Simulation summary

Au-Cu-Sn compound AuCu2Sn3 [No. 8], +1.5% biaxial strain in the (001) plane
functional: DFT-PBE
cell volume per atom: 21.2 Å³/atom

ordered Zn0.5Cd0.5SnO3 [No. 146], at 10 GPa
functional: DFT-PBEsol
calculated band-gap energy: 1.41 eV

1T-nickel ditelluride, +1.5% biaxial strain in the (10-10) plane, other dimensions held
functional: r2SCAN+rVV10
calculated band-gap energy: 0.00 eV
experiment: unstrained NiTe2 (P-3m1): band gap 0 eV (a metal, no gap)

Hf3SnS8 [P-3m1]
functional: r2SCAN+rVV10
ΔEf: -1.56 eV per atom

ScIn2GaO6 [R3], +1% uniaxial strain along [1-100]
functional: DFT-PBEsol
electron band mass: 0.28 m₀

cinnabar (HgS) [P3221]
functional: PBE+D3(BJ)
remark: doubtful
unit-cell parameter a: 4.165 angstrom
experiment: a = 4.149, c = 9.495 Å (cinnabar, 298 K, X-ray diffraction)

calcium zinc phosphide CaZn2P2 [No. 164], -2% biaxial strain in the (0001) plane
functional: DFT-PBEsol
remark: without LO-TO splitting
ω_max(Γ): 307 1/cm

tungsten molybdenum selenide WMo2Se6 [No. 156]
functional: rev-vdW-DF2
calculated band-gap energy: 0.85 eV

cadmium chloride [No. 225]
functional: DFT (LDA)
remark: doubtful: it includes the strain energy of another functional's geometry
ΔE (vs. R-3m phase): 201.6 meV/atom

lead indium niobate [No. 38]
functional: DFT-PBE
ΔEf: -1.76 eV per atom

ordered Mg0.5Zn0.5O [No. 156]
functional: GW (G₀W₀@PBE)
calculated band-gap energy: 3.41 eV
experiment: Mg0.5Zn0.5O (alloy): band gap 4.5 eV (film)

InGaAl3P5 [Imm2]
functional: DFT-PBEsol
electron band mass: 0.36 m₀

Nb1 S1 Se1 [No. 156], +1.6% biaxial strain in the (0001) plane
functional: DFT-PBEsol
remark: doubtful
DOS near EF (about ±0.4 eV): 0.708 states/eV per atom

titanium platinum silicide TiPtSi2 [No. 47]
functional: DFT (LDA)
remark: doubtful: it includes the strain energy of another functional's geometry
ΔEf: -0.64 eV per atom

indium monotelluride-I, -0.75% uniaxial strain along [110]
functional: PET-OMAD-S (machine-learned potential)
remark: without LO-TO splitting
ω_max(Γ): 182 1/cm

ordered W0.5Mo0.5S3 [No. 123]
functional: PET-OMAD-S (machine-learned potential)
bulk modulus: 95 GPa

ordered GaTe0.5Se0.5, isolated sheet
functional: DFT-PBE
unit-cell parameter a: 3.981 angstrom
average nearest-neighbor distance: 2.540 angstrom
out-of-plane distance between the outermost atoms: 4.922 angstrom
smallest first-neighbour distance of gallium: 2.475 angstrom
longest center-to-vertex distance in the Ga coordination polyhedron: 2.660 angstrom

Al2PAs [Cm]
functional: PBE+D3(BJ)
remark: doubtful
electron band mass: 0.31 m₀

Fe-Pt compound Fe3Pt2 [No. 139]
functional: DFT-PBEsol
cell volume per atom: 13.1 Å³/atom

strontium titanium lead oxide Sr2TiPbO6 [No. 123]
functional: DFT (LDA)
electron band mass: 0.21 m₀

CdF2, sheet, +1% biaxial strain in its plane
functional: PW91
electron band mass: 0.56 m₀

ordered LiTa0.5Nb0.5O3 [No. 148], at 7.5 GPa
functional: DFT-PBE
calculated lowest direct band-gap energy E_dir: 3.046 eV

RuFe2Pd [P4/mmm], at 4 GPa
functional: DFT (r2SCAN)
remark: doubtful
calculated band-gap energy: 0.00 eV

Ca2ZrTiO6 [Fm-3m]
functional: DFT-PBE
cell volume per atom: 12.9 Å³/atom

gallium nitride
functional: DFT (LDA)
cell volume per atom: 11.5 Å³/atom
experiment: volume 11.52 Å³/atom (diffraction)

Ge1 Ru1 Si1 [No. 216]
functional: SevenNet-l3i5 (machine-learned potential)
remark: without LO-TO splitting
ω_max(Γ): 272 1/cm

lithium manganese indium fluoride LiMnInF6 [No. 150]
functional: PBE+U
maximum atom-resolved spin moment: 4.690 μ_B

lead mercury selenide PbHgSe2 [No. 115]
functional: DFT (LDA)
cell volume per atom: 33.1 Å³/atom

Be3MnAu3Cd [R3]
functional: DFT-PBE
net spin moment: 0.00 μB/atom

As2 B4 N1 P1 [No. 25], at 6 GPa
functional: PBE+D3(BJ)
cell volume per atom: 12.7 Å³/atom

ordered W0.5Mo0.5S0.5Te1.5 [No. 156], -2% uniaxial strain along [1-100]
functional: rVV10
wavenumber of the lowest-lying optical phonon at the Brillouin zone centre (negative if imaginary): 22.00 1/cm

potassium chloride
functional: DFT (LDA)
electron band mass: 0.43 m₀
experiment: electron mass 0.92 m_e (polaron, cyclotron resonance)